First-principles data

Compound  Space group  Method  Remark  net magnetic moment μ [μ_B/atom]  observed
pyrite-type NiAs2  Pa-3  GGA-PBE  -  0.00  -
CaIn2S4  P-3m1  r2SCAN+rVV10  -  0.00  -
Lu5IrBi2  I4/mcm  r2SCAN meta-GGA  -  0.00  -
Zr3Te2  I4/mmm  r2SCAN+D4  -  0.00  -
GdPtGa  P-62m  r2SCAN meta-GGA  -  2.47  -
LiLuF4  I41/a  GGA-PBE  -  0.00  -
Sc2SI2  R-3m  r2SCAN+rVV10  -  0.00  -
Zr2Hg3Cd3  R-3m  r2SCAN meta-GGA  -  0.00  -
SrEuS2  P4/mmm  r2SCAN+rVV10  the magnetic order is undecided  1.75  -
Y2Au2Sn  P42/mnm  r2SCAN meta-GGA  -  0.00  -
RbBiF6  Fm-3m  HSE06 hybrid DFT  -  0.00  -
Sr2ZnGe2OS6  P-421m  r2SCANh  -  0.00  -
Sr2CoFeO6  I4/mmm  r2SCAN meta-GGA  -  0.70  SrFe0.5Co0.5O3 (alloy, Pm-3m): saturation moment per atom 0.604 μB
perovskite CeScO3  -  GGA-PBE  -  0.00  -
Ti6RhGa  Pm-3  GGA-PBE  -  0.00  -
Na3Cr4O8  R-3m  GGA-PBE  -  0.00  -